Simulation summary

- WMoS4 in Pm, sheet, 2-layer stack: PBE+D3(BJ) calculated energy gap 1.2 eV; vs measured: WMoS4 (alloy, P63/mmc): band gap = 2.2 eV (1 layer, 300 K, scanning tunnelling spectroscopy)
- Pb2SnSe2Te(110) slab in I4/mmm, slab thickness = 12.2 Å: r2SCAN meta-GGA IP 3.8 eV
- TaSiC2 in P3m1, arsenic dopant on a carbon site (next to 3 Si and 1 Ta), 1 out of 18: DFT (PBEsol) DOS within ~0.4 eV of E_F 0.354 states/eV per atom
- diamond cubic Si(001) slab, hydrogen-terminated film, 5.4 Å thick: r2SCAN meta-GGA E_vac − E_CBM 3.3 eV
- B2NAs in Pm: DFT-LDA DOS within ~0.4 eV of E_F 0.131 states/eV per atom
- TaNiAl2 in I-4m2: DFT (PBE) enthalpy of formation -0.2 eV per atom
- AlInGa2S6 in R3: DFT (PBEsol) bulk modulus K 94 GPa
- Hf3ZrMo2N6 in R3: SevenNet-0 (machine-learned potential) single-crystal elastic constant C44 73.44 GPa, ν (Hill average) 0.329, polycrystalline P-wave velocity 5.807 km s⁻¹, polycrystalline shear wave velocity 2.934 km s⁻¹, Debye characteristic temperature from elastic data 436.8 K
- L12 ScPt3 in Pm-3m, Zr substituting for Sc, 1 in 8: r2SCAN meta-GGA (remark: doubtful) DOS within ~0.4 eV of E_F 0.557 states/eV per atom
- Pb6S3SeTe2 in C2/m: DFT (PBE) enthalpy of formation -0.5 eV per atom
- RhCo(100) slab in Pmmn, slab thickness = 9.1 Å: SevenNet-0 (machine-learned potential) surface energy per unit area 2.0 J/m2
- AlGaO3 in R-3: GLLB-SC calculated energy gap 6.0 eV; vs measured: AlGaO3 (alloy, R-3c): band gap = 6.45 eV (film, XPS energy-loss onset)
- TiTaNi4 in F-43m: RPBE DOS within ~0.4 eV of E_F 1.269 states/eV per atom, degree of spin polarisation around E_F 11.19 %, largest local magnetic moment (spin contribution) 0.319 μB
- Au3Cu in Cmmm, platinum dopant on a copper site, 12.5% Pt doping: optB86b-vdW DOS within ~0.4 eV of E_F 0.288 states/eV per atom
- C in Fd-3m, (111) surface, 12.3 Å film, hydrogen-capped: DFT (PBEsol) IP 3.5 eV
- 2H-WSSe: r2SCAN+rVV10 calculated energy gap 1.1 eV; vs measured: WSSe (P3m1): optical gap = 1.9 eV (film, 1 layer, 0 K, photoluminescence)
- MnNiP in Pnma: DFT (PBE) cell volume per atom 11 Å^3/atom
- InAl3As4 in Cm, (010) surface, 4.1 Å film: DFT (PBEsol) E_vac − E_CBM 3.8 eV
- Ba3Ge2(100) slab in P43212, slab thickness = 12.5 Å: r2SCAN meta-GGA work function φ 2.4 eV
- AuSe in C2/m, (010) surface, 5.6 Å film: revPBE (remark: doubtful: it includes the strain energy of another functional's geometry) surface energy per unit area 0.7 J/m2
- A15 Nb3Sn: DFT (PBEsol) cell volume per atom 18 Å^3/atom; vs measured: volume = 18.64 Å³/atom (diffraction)
- CrMoCN(11-20) slab in P3m1, slab thickness = 4.2 Å: DFT (PBE) (remark: doubtful) surface energy per unit area 2.5 J/m2
- MnFe3Ni4 in I4/mmm, Cr substituting for Fe (next to 4 Fe and 8 Ni), 16.7% Cr: DFT (PBE) (remark: doubtful) DOS within ~0.4 eV of E_F 0.968 states/eV per atom, degree of spin polarisation around E_F -18.14 %, net spin magnetic moment per cell 19.15 μB, largest local magnetic moment (spin contribution) 2.852 μB
- GaAlN2 in R-3m, (11-20) surface, 8.8 Å film: DFT-LDA E_vac − E_CBM 4.5 eV
- NiAs-type VP in P63/mmc, (11-20) surface, 11.0 Å film: r2SCAN meta-GGA DOS within ~0.2 eV of E_F 0.854 states/eV per atom
- PdTeSe in P3m1, Br substituting for Te, 1 in 9: DFT (PBE) DOS within ~0.4 eV of E_F 0.427 states/eV per atom
- WMoO6 in Pmn21, sheet, 1 layer: r2SCAN+rVV10 electron band mass 0.52 m_e
- Bi2GaSbS6, sheet: DFT (PBEsol) (remark: doubtful) E_vac − E_CBM 5.1 eV
- TaMo3Se8 in Cm, sheet, 2-layer stack: r2SCAN+SOC DOS within ~0.2 eV of E_F 0.322 states/eV per atom
- K in Im-3m: DFT (PBEsol) (remark: doubtful) a-axis length 5.211 angstrom, mean nearest-neighbour (NN) spacing 4.513 angstrom, mean interatomic distance between potassium and its 8 nearest neighbouring atoms 4.513 angstrom; vs measured: a = 5.344 Å
- WAu7 in Im-3m: r2SCAN meta-GGA single-crystal elastic constant C11 168.6 GPa, single-crystal elastic constant C12 172.8 GPa, single-crystal elastic constant C44 38.91 GPa
- Hf2Ni2Al in P4/mbm: r2SCAN meta-GGA (remark: doubtful: it includes the strain energy of another functional's geometry) enthalpy of formation -0.6 eV per atom